First-principles data

Rh2W3O12 in R-3 | r²SCAN+U | total magnetic moment per atom 0.0 μ_B/atom
Zr16PbC8BiTe6 in Amm2 | r2SCAN | enthalpy of formation -1.0 eV/atom
NbTaTi2C4 in #186, (10-10) face | r2SCAN | specific surface energy 2.1 J m⁻²
Ni2NaO4 in #11 | r²SCAN+U (remark: the magnetic order is undecided) | total magnetic moment per atom 0.1 μ_B/atom
Cs2Ca2S3O12 in #198 | r2SCAN | total magnetic moment per atom 0.0 μ_B/atom
SnCa7Ge12O32 in #8, gap: HSE06, wavelength: 589, thickness: 500 | r²SCAN with independent particles and HSE06's gap, where absorption reaches 1 per μm (remark: by direct transitions alone, 0.28 eV above the indirect gap) | threshold energy hν for an absorption coefficient of 1 per micron 3.44 eV
KCuNpS3 in Cmcm | r2SCAN | enthalpy of formation -1.5 eV/atom
BeSr3O4 in #167 | r2SCAN | donor level depth EC − ED (hydrogenic model) 63.9 meV | effective Bohr radius of a hydrogenic donor 9.2 angstrom | effective static dielectric constant seen by a point charge 12.5
CsSe3S3 in #2 | r²SCAN+rVV10 | atomic volume 31 A^3/atom
Ir5Y2B2 in #166 | r2SCAN | shear modulus μ 103 GPa | tensile modulus 269 GPa
Ca16NaCs15I16Br32 in #8, spin-restricted | r²SCAN0 | enthalpy of formation -2.2 eV/atom
AlInP2 in #122, (101) face | r²SCAN+rVV10 | specific surface energy 1.2 J m⁻²
NaSr3SbO6 in R-3c, metal: Na | r2SCAN | reduction limit V_red (vs. Na) 0.66 V | specific capacity for the first step of reduction by sodium 106 mAh/g | oxidation potential vs. Na metal 3.18 V | specific capacity for sodium removal in the first oxidation step 53 mAh/g
AgCuSiS3 in Cc, (010) surface, sites: 1 | RPA, on RPBE's structures | CO adsorption energy (RPA) -0.36 eV
Sc2GeSe4 in #227 | r²SCAN+rVV10 | total magnetic moment per atom 0.0 μ_B/atom
Zr3Ge2C2 in #166 | PBEsol | enthalpy of formation -0.7 eV/atom
Mo7TeO24 in #1 | r2SCAN | volumetric mass density 4.75 g/cc | formation energy with respect to competing phases 16 meV atom⁻¹ | cohesive energy 5.34 eV/atom
Ni3Ce in #194 | r²SCAN+rVV10 | enthalpy of formation -0.2 eV/atom
beryllium silicon nitride in #26 | r2SCAN | atomic volume 8 A^3/atom [expt.: BeSiN2 (Pna21): volume = 8.36 Å³/atom (diffraction)]
vanadium pentoxide in #115 | HSE06 | theoretical direct band gap 2.29 eV [expt.: V2O5 (Pmmn): smallest direct gap = 2.3 eV (powder, diffuse reflectance)]
C54 TiSi2 in Fddd | PBEsol | total magnetic moment per atom 0.0 μ_B/atom
SnPbCa2Si2O10 in #2 | r2SCAN | enthalpy of formation -2.6 eV/atom
Ga8In3GdF36 in #150 | r2SCAN | shear modulus μ 33 GPa | tensile modulus 72 GPa
GaO2H2F in #9 | r2SCAN | enthalpy of formation -1.7 eV/atom